- ZnSiSe [P3m1]: r2SCAN+SOC density of states within about 0.2 eV of the Fermi level 0.299 states/eV per atom, mean Fermi velocity 8.831 10⁵ m/s
- Ba2C3 [Pnnm]: HSE formation energy -0.1 eV per atom
- ZrTi2WC4 [C2/m]: r2SCAN+D3(BJ)+SOC volume 11 Å³ per atom
- In2AsP [P4/mmm], +1.5% shear strain between [001] and [110]: HSE calculated band gap 0.0 eV
- Mn2RuC6P6 [P-31m]: WC (remark: doubtful: it includes the strain energy of another functional's geometry) formation energy 1.2 eV per atom
- C3F3BrN2S3 [P21/m]: HSE06+D3(BJ) electron effective mass 3.45 electron masses
- BaLuCuAlO5 [P4mm]: GGA-PBEsol volume 12 Å³ per atom
- A15 V3Au: PBEsol+DMFT largest lasting moment of a d shell in the paramagnet 0.543 μB, largest instantaneous moment of a d shell 1.996 μB, mass enhancement of the quasiparticles 1.531
- C4H12Cl2CuN20 [P4nc]: r2SCAN+D3(BJ) lattice constant a 9.416 Å, lattice constant c 8.742 Å, density 2.034 g/cm³, mean distance to the nearest neighbour 1.230 Å; vs experimental value: a = 9.513, c = 8.851 Å (294 K, diffraction)
- LaYFe2CSi2 [Cm], -2.4% uniaxial strain along [010]: HSE03 density of states within about 0.2 eV of the Fermi level 0.304 states/eV per atom, energy relative to the unstrained cell 6.451 meV/atom, uniaxial stress, positive in tension -5.059 GPa
- Cs3Au2I [C2/m], C2/m order: HSE volume 55 Å³ per atom
- HfZr2S3Se3 [Cm], +1.6% biaxial strain in the (001) plane, other dimensions held: HSE06+D3(BJ) calculated smallest direct gap 1.696 eV